First-principles data

crystal, space group, theory, result, measured
N4 Sc1 Y1 Zr2 (01-15) surface, R-3m, r2SCAN meta-GGA, vacuum work function 2.37 eV, -
Pd1 S2, P-3m1, HSE06+D3, ΔHf -0.20 eV per atom, "Pd1 S2 (Pbca): formation enthalpy = -81 kJ/mol (298 K, thermochemical tables)"